Computed values

rev-vdW-DF2, Reuss's bound, as under hydrostatic pressure predicts that TiOCl (Pmmn) has a bulk modulus B0 of 27 GPa. Experimentally, it has a bulk modulus of 31 GPa (orthorhombic layered oxyhalide, ambient-pressure phase, 300 K, synchrotron x-ray powder diffraction).

DFT (PBE) predicts that Cr3Si-type Mo3Si has an E_f of -0.32 eV atom⁻¹. Measurements on Mo3Si (Pm-3n) find a formation enthalpy of -125.2 kJ/mol (298 K, combustion calorimetry).

r2SCAN+D3 predicts that Tl6SI4 (P4/mnc) has a cell volume per atom of 37.1 Å3/atom. In the lab, Tl6SI4 (P4/mnc) shows a volume of 36.69 Å³/atom (293 K, diffraction).

vdW-DF2 predicts that Cu2MnAl Heusler alloy (Fm-3m) has a lattice constant a of 6.064 Å. As measured, Cu2MnAl (Fm-3m) has a = 5.9 Å.

RPBE gives cubic Hf3N4 an E_f of -1.31 eV atom⁻¹.

optB86b-vdW predicts that spinel Sn3N4 (Fd-3m) has an E_f of 0.06 eV atom⁻¹.

SCAN gives NaAlGe (P4/nmm) an E_f of -0.25 eV atom⁻¹.

r2SCANh predicts that YAG (Y3Al5O12) (Ia-3d) (remark: without LO-TO splitting) has a highest phonon wavenumber at q = 0 (without LO–TO splitting) of 877 cm⁻¹. In experiments on Y3Al5O12 (Ia-3d), the highest zone-centre phonon is 857 cm⁻¹ (garnet, powder, 300 K, Raman spectroscopy).

r2SCAN, Reuss's bound, as under hydrostatic pressure gives rhombohedral Bi2Te3 (R-3m) a bulk modulus B0 of 13 GPa. When it is measured, the bulk modulus is 32.5 GPa (alpha, rhombohedral tetradymite).

DFT-LDA gives alpha-NaVO3 (C2/c) an E_f of -2.52 eV atom⁻¹. In experiments on NaVO3 (C2/c), the formation enthalpy is -1145 kJ/mol (monoclinic, 298 K).

MS2 predicts that pyrite-type RhSe2 (Pa-3) has a magnetic moment per atom of 0.00 μB/atom.

RPBE gives ilmenite NiTiO3 (R-3) a lattice constant a of 5.103 Å and a cell parameter along the c axis of 14.032 Å. Experiment gives it a = 5.044, c = 13.819 Å (ilmenite).

vdW-DF3-opt2 predicts that Ba3Ta2Se9 (P21/c) has an E_f of -1.32 eV atom⁻¹.

revPBE+D3 gives Ca4LaO(BO3)3 (Cm) a second-order elastic constant C33 of 148 GPa, a second-order elastic constant C44 of 29.6 GPa and a second-order elastic constant C66 of 45.3 GPa.

MS2 gives CeSn3 (Pm-3m) a cell volume per atom of 26.0 Å3/atom. In the lab, it shows a volume of 26.14 Å³/atom (diffraction).

HSE06 hybrid DFT gives T′-phase Nd2CuO4 an E_f of -2.68 eV atom⁻¹.

r2SCANh predicts that Ba2SmInSe5 (Cmc21) has a cell volume per atom of 30.8 Å3/atom. Measurements on Ba2SmInSe5 (Cmc21) find a volume of 29.67 Å³/atom (153 K, diffraction).

BEEF-vdW gives CeRu4P12 (Im-3) a magnetic moment per atom of 0.00 μB/atom.

r2SCAN meta-GGA gives calcite-type GaBO3 (R-3c) a cell volume per atom of 8.6 Å3/atom. Measurements on it find a volume of 8.53 Å³/atom (100 K, diffraction).

DFT-LDA gives EuCdGeS4 (Ama2) (remark: in its own antiferromagnetic order) a magnetic moment per atom of 0.00 μB/atom.

HSE06+D3 predicts that Mg2Si (Fm-3m) has a calculated energy band gap of 0.51 eV. In the lab, it shows a band gap of 0.77 eV (extrapolated to 0 K).

DFT (PBEsol) predicts that Cs2HgSn3Se8 (P212121) has a cell volume per atom of 32.9 Å3/atom. Measurements on it find a volume of 33.20 Å³/atom (293 K, diffraction).

r2SCAN meta-GGA gives Cd2SiO4 (Fddd) a second-order elastic constant C33 of 288 GPa, a second-order elastic constant C44 of 24.4 GPa and a second-order elastic constant C66 of 42.4 GPa.

B3LYP gives NdFeO3 perovskite (remark: in its own antiferromagnetic order; 4f moments left out) a magnetic moment per atom of 0.00 μB/atom.

optB86b-vdW predicts that ErPdSb (F-43m) has a second-order elastic constant C33 of 154 GPa, a second-order elastic constant C44 of 50.7 GPa and a second-order elastic constant C66 of 50.7 GPa.

optB88-vdW predicts that chalcopyrite ZnSiP2 has an orientation-averaged shear modulus G of 54.4 GPa, an aggregate Young's modulus of 134 GPa, a ν_iso of 0.235, a second-order elastic constant C11 of 135 GPa, a second-order elastic constant C12 of 56.6 GPa and a second-order elastic constant C13 of 61.4 GPa.

DFT-LDA predicts that rutile IrO2 has a lattice constant a of 4.433 Å and a cell parameter along the c axis of 3.136 Å. Experimentally, IrO2 (P42/mnm) has a = 4.49, c = 3.14 Å (rutile).

vdW-DF-cx gives CsCl-type TmCd an E_f of -0.34 eV atom⁻¹.

HSE06 hybrid DFT gives LiMnPO4 (Pnma) (crystal structure from r2SCAN with D4 dispersion) (remark: on the structure from r²SCAN+D4, of the electrons alone, at long wavelengths) a refractive index of 1.68 and a birefringence Δn of 0.0150. Experiment gives it a refractive index of 1.669 (lithiophilite, olivine type, at 589 nm, least principal value, natural mineral) and a size of the birefringence of 0.01 (lithiophilite, single crystal, at 589 nm).

HSE06 hybrid DFT predicts that hexagonal La2O2S has a calculated smallest direct gap of 4.41 eV.

PBE+U predicts that tetragonal Mn2Sb (P4/nmm) has a cell volume per atom of 22.1 Å3/atom. Experimentally, it has a volume of 18.17 Å³/atom (diffraction).

optB88-vdW predicts that Ga2Sn2S5 (Pna21) has a lattice constant a of 12.556 Å, a length of lattice vector b of 6.295 Å and a cell parameter along the c axis of 10.988 Å. Measurements on it find a = 12.41, b = 6.22, c = 10.88 Å (diffraction, on the paper's own axes).